DFT results

Within rSCAN, Ti8CN7 (space group #65) (ε_biax = +3% in the (001) plane, all other strains zero) is found to have an electronic density of states near the Fermi level (within about 0.4 eV) of 0.421 states/eV per atom.
A two-dimensional structure of In2SeS was studied in r²SCAN (remark: doubtful), where its IP equals 6.5 eV.
Within r²SCAN+D3(BJ), Al6P5As (space group #8) (remark: doubtful: it includes the strain energy of another functional's geometry) is found to have an E_form of -0.7 eV atom⁻¹.
Within MACE-MPA-0 (machine-learned potential), Nb5N6 (space group P63/mcm) (+1.5% biaxial strain in the (0001) plane) is found to have an atomic volume of 12 Å3/atom. In experiments on unstrained Nb5N6 (P63/mcm), the volume is 11.02 Å³/atom (diffraction).
Within MACE-MPA-0 (machine-learned potential), Hf2YRbO6 (space group #123) is found to have a C44 of 66.49 GPa, a Poisson's ratio (Voigt–Reuss–Hill average) of 0.281, an isotropic aggregate VP of 6.101 km s⁻¹, a vt (polycrystal) of 3.369 km s⁻¹ and a Debye temperature from elastic wave velocities of 465.3 K.
Within mBJ, Al2GaInO6 (space group #146) (pressure: 2 GPa) is found to have a calculated direct gap Eg,dir of 5.085 eV.
TiSiC2 (space group #186) (under uniaxial strain of -4.5% in the [1-100] direction) was studied in SevenNet-l3i5 (machine-learned potential) (remark: without LO-TO splitting), where its highest Γ-point phonon frequency equals 785 cm⁻¹.
Ru2Y2GeSi (space group #31) was studied in PET-OMAD-S (machine-learned potential), where its E_form equals -0.8 eV atom⁻¹.
Within PET-MAD-S 1.6 (machine-learned potential), MoW3O12 (space group #25) (ε_biax = +1.6% in the (001) plane) is found to have a strain energy of 8.283 meV atom⁻¹ and a half-trace of the in-plane stress tensor (compression negative) of 5.959 GPa.
Within GGA-PBE, a two-dimensional structure of Sn3S4Se2 is found to have a calculated direct gap Eg,dir of 1.077 eV.
Na2ZnHfO4 (space group C2/m) (+2.4% shear strain between [010] and [100]) was studied in GGA-PBEsol, where its strain energy equals 0.934 meV atom⁻¹ and its shearing stress equals 1.070 GPa.
Within GW (G₀W₀@PBE), zinc tungstate (space group #216) is found to have a calculated Eg of 6.9 eV.
tantalum phosphide (space group #187) (using the MoP cell parameters) was studied in vdW-DF-C09, where its calculated Eg equals 0.0 eV. As measured, unstrained TaP (I41md) has a band gap of 0 eV (metallic, no gap).
Li3SbNi2O6 (space group #15) was studied in GGA-PBE, where its E_form equals -1.4 eV atom⁻¹.
Within GGA-PBE, Zn2GeSiN4 (space group #4) (ε_biax = +1% in the (001) plane, all other strains zero) is found to have a strain energy of 2.908 meV atom⁻¹ and a half-trace of the in-plane stress tensor (compression negative) of 4.056 GPa.
Within GGA-PBEsol, SiC3 (space group P-4m2) (+1.5% biaxial strain in the (001) plane) is found to have an atomic volume of 8 Å3/atom.
ReMoTe4 (space group #187) (pressure: 1.5 GPa) was studied in PBE+D3(BJ), where its calculated Eg equals 0.0 eV.
MoW3Se8 (space group #187) (ε_biax = -0.5% in the (0001) plane) was studied in PBE+D3(BJ), where its mh* (harmonic average over directions) equals 0.910 m₀, its strain energy equals 0.767 meV atom⁻¹ and its half-trace of the in-plane stress tensor (compression negative) equals -1.174 GPa.
TaNbO5 (space group P2/m) (+2.25% shear strain between [001] and [010]) was studied in GGA-PBEsol, where its CBM effective mass equals 0.66 m₀.
Within PBE+rVV10L, SnGeS2 (space group #26) is found to have a mh* (harmonic average over directions) of 0.782 m₀.
Li6O2ClBr (space group P4/mmm) (+3.6% uniaxial strain along [001]) was studied in PBEsol+D3(BJ) (remark: without LO-TO splitting), where its highest Γ-point phonon frequency equals 623 cm⁻¹.
Within GGA-PBEsol, wurtzite germanium carbide (wurtzite input cell) is found to have an atomic volume of 12 Å3/atom.
iron(II) fluoride (space group #136) was studied in GGA-PBEsol (remark: not the ground state), where its magnetization M equals 1.3 Bohr magnetons per atom. Measurements on FeF2 (amorphous) find a saturation moment per atom of 1.3 μB (film, approximate; saturated at high field, below 21 K, magnetization).
Within PET-MAD-S 1.6 (machine-learned potential), ZrHf4N5 (space group #166) (ε_biax = -0.5% in the (0001) plane) is found to have a strain energy of 0.655 meV atom⁻¹ and a half-trace of the in-plane stress tensor (compression negative) of -1.789 GPa.